According to r2SCAN+D3(BJ), As2SO2 in C2 has a volume of 19.1 Å³ per atom.

At the BEEF-vdW level, VS2 in P6_3mc shows a volume of 18.7 Å³ per atom.

At the PET-MAD-S 1.6 (machine-learned potential) level, RbIF6 in R-3m shows a volume of 17.5 Å³ per atom.

At the r2SCAN+D3(BJ) level, C6H16O14 in P-1 (-0.5% biaxial strain in the (001) plane) shows a volume of 7.2 Å³ per atom. Measurements on unstrained C6H16O14 (P-1) find a volume of 7.50 Å³/atom (295 K, diffraction).

According to PET-OMat-S (machine-learned potential), CuCoPtPd in Pmmm has a volume of 13.6 Å³ per atom.

At the GGA-PBEsol level, Ru2Al3 in I4/mmm shows a volume of 13.5 Å³ per atom.

At the GGA-PBEsol level, ZnMoSe4 in P2/c shows a volume of 21.6 Å³ per atom.

At the CHGNet 0.3.0+D3(BJ) (machine-learned potential) level, ordered CdSe0.5Te0.5 in P-4m2 (+1% uniaxial strain parallel to [100]) shows a volume of 31.6 Å³ per atom.

At the rev-vdW-DF2 level, GaS in R-3m (+2.4% uniaxial strain along [11-20]) shows a volume of 22.1 Å³ per atom. Experimentally, unstrained GaS (P63/mmc) has a volume of 21.57 Å³/atom (diffraction).

At the HSE level, AuInGeSe2S2 in C2 shows a volume of 24.8 Å³ per atom.

According to HSE, CsKZn2As2 in P-3m1 has a volume of 29.3 Å³ per atom.

According to r²SCAN, LuNiIn2 in Cmcm has a volume of 19.9 Å³ per atom.

At the PET-OMat-S (machine-learned potential) level, Cu4S3 in I4_1/amd shows a volume of 19.4 Å³ per atom.

According to HISS, Zr2CoSi3 in P63/mmc has a volume of 14.2 Å³ per atom.

At the PET-OMat-S (machine-learned potential) level, Zr2CoNiSi2 in C2/m shows a volume of 14.9 Å³ per atom.

According to LDA, ScLaSe3 in P21/m has a volume of 25.5 Å³ per atom.

At the MS-PBEl level, SnS in P-6m2 shows a volume of 24.7 Å³ per atom. Measurements on SnS (Pnma) find a volume of 24.31 Å³/atom (diffraction).

According to r²SCAN, YNi2In in P6_3/mmc has a volume of 17.6 Å³ per atom.

According to MACE-MPA-0+D3(BJ) (machine-learned potential), CuSiBiS in R3m has a volume of 22.5 Å³ per atom.

According to SevenNet-0 (machine-learned potential), Y2TaCo2 in Immm (-1.5% equibiaxial strain in (001)) has a volume of 19.0 Å³ per atom.

According to GGA-PBEsol, BaSiP2O8 in C2/m (-2.4% equibiaxial strain in (001)) has a volume of 12.0 Å³ per atom.

According to GGA-PBEsol, Sr5Ag in P4/mmm has a volume of 43.3 Å³ per atom.

According to LDA, VCu2Ge in I4/mmm (+2% uniaxial strain along [110]) has a volume of 12.5 Å³ per atom.

At the r²SCAN level, Sn2SO5 in P-42_1c shows a volume of 16.9 Å³ per atom.

According to SevenNet-0 (machine-learned potential), HgSnAs2 in Fdd2 has a volume of 30.1 Å³ per atom.

According to GGA-PBEsol, Fe11Si in Cmmm (pressure: 9 GPa) has a volume of 10.4 Å³ per atom.

At the MS-B86bl level, chalcopyrite MgGeP2 shows a volume of 22.4 Å³ per atom.

At the PET-MAD-S 1.6+D3(BJ) (machine-learned potential) level, C4H5N2O3P in P2_1/c (pressure: 1 GPa) shows a volume of 9.5 Å³ per atom. Experiment gives C4H5N2O3P (P21/c) at ambient pressure a volume of 10.90 Å³/atom (293 K, diffraction).

According to LDA, Hf3TiS8 in R-3m has a volume of 20.7 Å³ per atom.

At the GGA-PBEsol level, Zr4W in I4/m shows a volume of 20.7 Å³ per atom.

According to BEEF-vdW, In4PbGe3Te4 in Pm (+2.25% equibiaxial strain in (001)) has a volume of 37.2 Å³ per atom.

According to r²SCAN, Ag2CdGeSe3Te in Cm (-1% uniaxial strain along [100]) has a volume of 27.7 Å³ per atom.